First-principles data

We ran rev-vdW-DF2 on PdTeO3 in P21/m (-1% biaxial strain in the (001) plane) and found that its volume is 14.9 Å³ per atom.
We ran TPSS on Nb5Mn in P4/mmm (-1% uniaxial strain along [100]) and found that its density of states within about 0.2 eV of the Fermi level is 0.946 states/eV per atom.
When PtHfSe2Te2 in C2/m is calculated with rev-vdW-DF2, the density is 8.530 g/cm³, the mean distance to the nearest neighbour is 2.653 Å, the lattice constant a is 13.52 Å, the lattice constant b is 3.876 Å, the lattice constant c is 6.425 Å and the β of the conventional cell is 114.5 °.
When RhTeCl in C2/m is calculated with HSE06, the theoretical band gap is 1.67 eV. Experiment gives it a band gap of 0.7 eV (295 K, transmission EELS excitation onset).
When C4H5N3O2 in P1 is calculated with HSE06+D3 (remark: doubtful), the mean electron mass is 2.63 electron masses.
When Al3Zn2NiY3 in P-62m is calculated with MS-B86bl, the density of states within about 0.2 eV of the Fermi level is 0.622 states/eV per atom.
When LaSiO in R-3m is calculated with r²SCAN, the energy of formation is -2.29 eV per atom.
We ran MACE-MPA-0 (machine-learned potential) on Au2Ta2C in R-3m and found that its elastic constant C44 is 35.19 GPa, its Poisson's ratio (Hill average) is 0.354, its longitudinal speed of sound in a polycrystal is 3.614 km/s, its transverse speed of sound in a polycrystal is 1.719 km/s and its elastic Debye temperature is 230.5 K.
When Pd5CoC2 in C2 is calculated with HSE06, the energy of formation is 0.22 eV per atom.
We ran HSE06 on RaMnSO6 in P312 (at 6 GPa) and found that its lattice constant a is 4.727 Å, its lattice constant c is 5.794 Å, its density is 6.058 g/cm³, its mean distance to the nearest neighbour is 1.784 Å and its mean distance from the S site to its 6 nearest neighbours is 1.647 Å.
We ran PBEsol+DMFT on ZnMn2TiO6 in R3 (-1.5% biaxial strain in the (0001) plane) and found that its largest lasting moment of a d shell in the paramagnet is 4.769 μB and its largest instantaneous moment of a d shell is 4.793 μB.
When KTlI2 in R-3m (at 4 GPa) is calculated with GLLB-SC, the theoretical smallest direct gap is 4.596 eV.
We ran HSE06 on MgAuSb in P63mc and found that its theoretical band gap is 0.00 eV.
When YMn3Ga9 in C2/m is calculated with GGA-PBEsol, the density of states within about 0.4 eV of the Fermi level is 0.634 states/eV per atom.
When Pb2CaB6O12 in R-3 (-1.5% biaxial strain in the (0001) plane) is calculated with revM11, the theoretical band gap is 10.61 eV.
When C10H8Br2Fe in P2_1 is calculated with r2SCAN+D3(BJ), the shortest distance from Br to its first shell of neighbours is 1.883 Å and the longest distance from Br to its first shell of neighbours is 1.886 Å.
We ran r²SCAN on W2CrTaC3 in R3m (at 9 GPa) and found that its change in volume is -2.600 %.
When Mg3GaSn4 in Pmmm (-1% biaxial strain in the (001) plane) is calculated with LDA, the density of states within about 0.2 eV of the Fermi level is 0.434 states/eV per atom.
When Al2SrRa2As4 in C2/m (on the lattice of Ba2SrAl2As4) is calculated with sX-LDA, the theoretical smallest direct gap is 0.383 eV.
We ran GGA-PBEsol on SnNiPt3Pd3 in Amm2 and found that its density of states within about 0.2 eV of the Fermi level is 1.231 states/eV per atom.
We ran r²SCAN on Zn8S5Se2Te in P3m1 (-0.75% biaxial strain in the (0001) plane) and found that its volume is 21.2 Å³ per atom.
When Co5Ru in P-62m is calculated with r2SCAN+rVV10, the density of states within about 0.2 eV of the Fermi level is 0.927 states/eV per atom, the spin polarisation near the Fermi level is -45.48 % and the largest spin moment on one atom is 1.931 μB.
When layered perovskite NiRb2F4 (spins parallel) is calculated with WC, the net moment is 0.29 μB per atom.
We ran r²SCAN on Cs3SO4H in P-43m (-1% uniaxial strain along [111]) and found that its hole mass (harmonic mean over directions) is 0.573 m_e, its energy relative to the unstrained cell is 0.282 meV/atom and its uniaxial stress, positive in tension is -0.273 GPa.
When SnNbTiHf in P4mm is calculated with HSE12, the bulk modulus is 136 GPa.
When Cs2TeCl4Br2 in I4/mmm is calculated with vdW-DF-cx, the theoretical band gap is 1.99 eV.
When AgMg2O6I in R3 (R3 order with 25% unlike pairs) is calculated with r²SCAN, the energy relative to the R3 order with 100% unlike pairs is 41.27 meV/atom.
We ran r2SCAN+D3(BJ) on PbGaAlBr6 in R3 (+1% uniaxial strain along [11-20], other dimensions held) and found that its mean distance to the nearest neighbour is 2.449 Å, its shortest distance from Al to its first shell of neighbours is 2.325 Å and its longest distance from Al to its first shell of neighbours is 2.434 Å.
We ran N12-SX on trigonal BaSi2 in P-3m1 (-1.5% biaxial strain in the (11-20) plane) and found that its theoretical band gap is 0.00 eV. Experimentally, unstrained BaSi2 (orthorhombic BaSi2 type, Pnma) has a band gap of 1.3 eV (300 K, indirect).
When body-centered cubic Ge in Im-3m is calculated with LDA, the theoretical band gap is 0.00 eV.
We ran r²SCAN on AlIrTiSr in F-43m and found that its energy of formation is -0.16 eV per atom.
We ran r2SCAN+D3(BJ) on C10H24Cu2N4O8 in P-1 (remark: not the ground state) and found that its lattice constant a is 6.085 Å, its lattice constant b is 8.180 Å, its density is 1.899 g/cm³, its mean distance to the nearest neighbour is 1.182 Å, its shortest distance from H to its first shell of neighbours is 1.085 Å and its longest distance from H to its first shell of neighbours is 1.098 Å.